[DFT-PBE] CsLuS2 (11-20) surface (R-3m), 6.0 Å film: theoretical lowest direct bandgap = 1.806 eV
[DFT-HSE06] PbCdSeTe (11-20) surface (R3m), 6.5 Å film: theoretical lowest direct bandgap = 2.441 eV
[HSE06@PBE] HfSSe (Cm), isolated sheet, 1 layer: theoretical lowest direct bandgap = 1.678 eV
[HSE06@PBE] alpha-tin selenide, isolated sheet, 4 layers: theoretical lowest direct bandgap = 1.313 eV [expt.: bulk SnSe (orthorhombic (GeS-type, Pnma)): smallest direct gap = 1.07 eV (single crystal, 20 K, photoreflectance)]
[WC] CaMg2Bi2 (0001) surface (P-3m1), 22.8 Å film: theoretical lowest direct bandgap = 0.606 eV
[HSE06@PBE] 3R-molybdenum disulfide, isolated sheet, 4 layers (remark: doubtful: the step to a band edge, which was taken from another method's bands, may not hold here): theoretical lowest direct bandgap = 2.193 eV
[r2SCAN+rVV10] hexagonal molybdenum ditelluride, isolated sheet, 3 layers: theoretical lowest direct bandgap = 1.115 eV [expt.: bulk MoTe2 (P63/mmc): smallest direct gap = 1.03 eV (room-temperature photoluminescence)]
[HSE06@PBE] SnGeSi4 (Imm2), (100) surface, 6.0 Å film, hydrogen-capped: theoretical lowest direct bandgap = 1.793 eV
[HSE06@PBE] phenacite-type germanium nitride (0001) surface, 7.7 Å film: theoretical lowest direct bandgap = 2.051 eV
[DFT-r2SCAN] trigonal Te (P3121) (remark: doubtful: the gap is so narrow that the bands may be crossed or inverted): theoretical lowest direct bandgap = 0.150 eV [expt.: band gap = 0.33 eV (hexagonal)]
[DFT-PBEsol] Na3As-type lithium phosphide (10-10) surface, 10.9 Å film: theoretical lowest direct bandgap = 0.363 eV
[PBE0@PBE] MgHf2O5 (Cmcm): theoretical lowest direct bandgap = 7.216 eV
[HSE06@PBE] stishovite (silica) (P42/mnm), (110) surface plane, 9.0 Å film: theoretical lowest direct bandgap = 5.490 eV [expt.: bulk SiO2 (P42/mnm): optical gap = 8.75 eV (single crystal, 290 K, optical absorption threshold)]
[DFT-PBE] BiPTa2O4S4 (Cm): theoretical lowest direct bandgap = 2.305 eV
[DFT (LDA)] Sn2GeSi (11-20) surface (R3m), 6.4 Å film, hydrogen-capped: theoretical lowest direct bandgap = 1.437 eV
[DFT-PBE] InGaAl2S6 (Cm): theoretical lowest direct bandgap = 1.535 eV
[HSE06@PBE] SnSi2Ge3 (010) surface (Imm2), 18.4 Å film, hydrogen-capped: theoretical lowest direct bandgap = 1.065 eV
[DFT-PBE] zinc-blende magnesium selenide (110) surface, 4.2 Å film: theoretical lowest direct bandgap = 3.144 eV [expt.: bulk MgSe (zincblende, F-43m): band gap = 4.0 eV]
[PBE0@PBE] Al2PAs (R3m), (11-20) surface, 9.9 Å film: theoretical lowest direct bandgap = 2.589 eV
[WC] Ga2Al2GeO8 (001) surface (C2/m), 22.9 Å film: theoretical lowest direct bandgap = 1.403 eV
[r2SCAN+D3(BJ)-ATM] Ga3Al2P4As (R3m), (11-20) surface, 7.9 Å film: theoretical lowest direct bandgap = 1.876 eV
[HSE06@PBE] WMo3S8 (Pm), isolated sheet, 1 layer: theoretical lowest direct bandgap = 2.408 eV
[DFT-r2SCAN] PbFCl (11-20) surface (P63/mmc), 6.4 Å film: theoretical lowest direct bandgap = 3.796 eV [expt.: bulk PbFCl (P4/nmm): optical gap = 4.59 eV (single crystal, transmission edge)]
[DFT-HSE06] YbH2 (ytterbium dihydride) (Pnma), (110) surface plane, 5.9 Å film (remark: 4f levels left out): theoretical lowest direct bandgap = 3.716 eV
[HSE06@PBE] wurtzite aluminum antimonide (11-20) surface, 4.4 Å film: theoretical lowest direct bandgap = 2.163 eV [expt.: bulk AlSb (F-43m): smallest direct gap = 2.15 eV]
[DFT-HSE06] BiSbTe3 (P2/m), sheet, 2 layers: theoretical lowest direct bandgap = 0.749 eV
[PBE0@PBE] thortveitite-type In2Ge2O7 (C2/m), (110) surface, 15.7 Å film: theoretical lowest direct bandgap = 4.312 eV [expt.: bulk In2Ge2O7 (C2/m): band gap = 4.43 eV]
[PBE0@PBE] wurtzite SiGe (P63mc), (10-10) surface, 10.3 Å film, hydrogen-capped: theoretical lowest direct bandgap = 2.072 eV
[HSE06@PBE] LiGaS2 (lithium thiogallate) (Pna21), (110) surface plane, 10.1 Å film: theoretical lowest direct bandgap = 2.982 eV [expt.: bulk LiGaS2 (Pna21): band gap = 4.15 eV]
[DFT-r2SCAN] GaBN2 (11-20) surface (P3m1), 4.3 Å film: theoretical lowest direct bandgap = 1.883 eV
[HSEsol] In2AlP2As (P3m1), (11-20) surface, 8.2 Å film: theoretical lowest direct bandgap = 2.146 eV
[HSE06@PBE] beta-ZnP2 (P21/c): theoretical lowest direct bandgap = 1.455 eV [expt.: band gap = 1.6 eV (beta, monoclinic, exciton optical spectroscopy)]